Hf3Ti2In3 (space group P63/mcm, No. 193), (11-20) slab, film thickness 8.2 Å by r²SCAN+SOC => N(E) within ~0.2 eV of EF 1.372 states/eV per atom
ScHf5N6 (space group C2/m, No. 12) by r²SCAN+SOC => N(E) within ~0.4 eV of EF 0.286 states/eV per atom
CaZnPtGe2 (space group I-4m2, No. 119) by r2SCAN => lattice parameter along the a axis 4.183 Å, length of lattice vector c 10.61 Å
HfMoO4 (space group I41/amd, No. 141) by LDA (remark: doubtful) => computed widest band gap in the vicinity of the Fermi level 0.732 eV
Hf3Zr3TiN8 (space group R-3m), neutral N vacancy (6-fold site), 60-atom cell by HSE06 (remark: doubtful) => N(E) within ~0.4 eV of EF 0.166 states/eV per atom
SrCuO2 (space group Cmcm, No. 63), Y_Sr, 1-in-8 replacement by r2SCAN => substitutional energy -1.57 eV
Al7PSb6 (space group I-4m2), neutral Al vacancy (site 1 of 4), 28-atom cell by HSE06 (remark: doubtful: a missing or small moment may come from starting with too little spin, or none) => computed widest band gap in the vicinity of the Fermi level 0.860 eV, computed highest occupied to lowest unoccupied eigenvalue gap 0.000 eV
Li2CaAg2As2 (space group R-3m, No. 166) by r²SCAN+SOC (remark: doubtful: it includes the strain energy of another functional's geometry) => ΔHf -0.71 eV per atom
Li3Ba2NbN4 (space group C2/c, No. 15) by HSE06 => crystallographic density Dx 4.853 g cm⁻³, mean nearest-neighbor separation 2.144 Å, lattice parameter along the a axis 11.21 Å, lattice constant b 5.630 Å, length of lattice vector c 11.01 Å, lattice angle β of the conventional cell 118.9 °; vs expt.: a = 11.296, b = 5.673, c = 11.347 Å (single crystal, 296 K, single-crystal X-ray diffraction, on the paper's own axes)
ScAu8Ag2, (100) surface slab, film thickness ~14 Å, plane indexed on the ordered lattice, Cu replacing the outermost Ag atoms by PBEsol (remark: doubtful) => N(E) within ~0.2 eV of EF 0.293 states/eV per atom
Sc2VO5 (space group I-4, No. 82), Sb_V (4-fold site), 1-in-5 replacement by r2SCAN (remark: doubtful) => substitutional energy 4.53 eV
VSn3S6Se2 (space group P2/m, No. 10), In_Sn (site 2 of 3), 1-in-6 replacement by r²SCAN+D3(BJ) => substitutional energy 0.21 eV
ordered W0.5Mo0.5S1.5Se0.5 (space group P-6m2, No. 187) by r²SCAN+D3(BJ) => computed widest band gap in the vicinity of the Fermi level 0.507 eV, computed highest occupied to lowest unoccupied eigenvalue gap 0.507 eV
ordered InAs0.2Sb0.8 (space group R-3m, No. 166) by PET-OMAD-S (machine-learned potential) => arithmetic mean of the Voigt and Reuss shear moduli 17.00 GPa, E_Hill 46.19 GPa, C11 79.29 GPa, C12 33.59 GPa, C13 48.80 GPa, C33 67.98 GPa
Mo4Al3 (space group I4/mmm, No. 139), neutral v_Mo (next to 5 Al and 9 Mo), cell size N_atoms = 35 by LDA => N(E) within ~0.4 eV of EF 0.506 states/eV per atom
NaAg2Cl3 (space group I4/mmm, No. 139), (110) slab, film thickness 11.0 Å by LDA => E_vac − E_VBM 5.79 eV
RuAl2 (space group I4/mmm, No. 139), Pd_Al, 1-in-18 replacement by PBEsol => reflectance at 589 nm 45.46 %, real part of the complex refractive index at 589 nm 4.390, k at 589 nm 1.773, real part of the complex refractive index at 193 nm 2.040, k at 193 nm 2.549
ordered TiPtGe0.5Si0.5 (space group R3m, No. 160), neutral v_Ge (site 2 of 2), cell size N_atoms = 48 by HSE06 (remark: doubtful) => net μ_spin per cell 0.500 Bohr magnetons, largest on-site spin moment 0.150 Bohr magnetons
In4Ga2PAs5 (space group Pm, No. 6) by PBEsol => computed highest occupied to lowest unoccupied eigenvalue gap 0.000 eV
W2SnS5Te (space group Cm, No. 8), free-standing 2D crystal, 2 monolayers by HSE06 => computed direct band gap 0.830 eV
IrPdZnSn (space group I-4m2), neutral Zn-on-Ir antisite, 32-atom cell by rev-vdW-DF2 => N(E) within ~0.4 eV of EF 0.431 states/eV per atom
Ga2Sn2Bi (space group P4/mbm, No. 127), (100) slab, film thickness 12.8 Å by r²SCAN+SOC (remark: doubtful) => N(E) within ~0.2 eV of EF 0.375 states/eV per atom
CmCl3 (space group P63/m), (0001) surface, 4.1 Å film by HSE06 => CBM depth below vacuum 2.60 eV
ordered CdSe0.5Te0.5 (space group Pmn21, No. 31), (010) slab, film thickness 8.9 Å by LDA => CBM depth below vacuum 4.48 eV
ordered Ti4Al1.5Ga1.5 (space group C2/m, No. 12) by r2SCAN => ΔHf -0.46 eV per atom
Mo3Al2C (space group P4132, No. 213), (001) slab, film thickness 3.4 Å by HSE06 => computed energy band gap 0.00 eV; vs expt.: bulk Mo3Al2C (β-Mn type, P4332): band gap = 0 eV (a metal, no gap)
TiPdGe (space group P-62m) by AM05 (remark: doubtful: the average over energy may be far from the value at the Fermi level itself, and can even change the other way) => N(E) within ~0.4 eV of EF 0.656 states/eV per atom
GeI2 (space group R-3m, No. 166), free-standing 2D crystal, layer number N = 1 by r²SCAN+rVV10 => cleaving energy 0.22 J/m2
ScSb3Se4Te2 (space group Pm, No. 6) by r²SCAN+D3(BJ) => cell volume per atom 28.2 Å^3/atom
TiTaAl, (10-10) surface slab, ≈8 Å thick, Al → Ga substitution at the outermost Al sites by HSE06 => computed energy band gap 0.00 eV
Sn2SSe (space group R3m), In substituting for Sn (next to 3 S), 1 in 14 by vdW-DF-cx (remark: doubtful: it includes the strain energy of another functional's geometry) => substitutional energy 0.12 eV
Ti2NiB2 (space group P4/mbm, No. 127), Al_Ni, 1-in-8 replacement by r2SCAN => lattice parameter along the a axis 5.543 Å, length of lattice vector c 3.402 Å, average bond length at the dopant site (4 nearest neighbors) 2.301 Å, volumetric strain based on volume per atom 1.032 %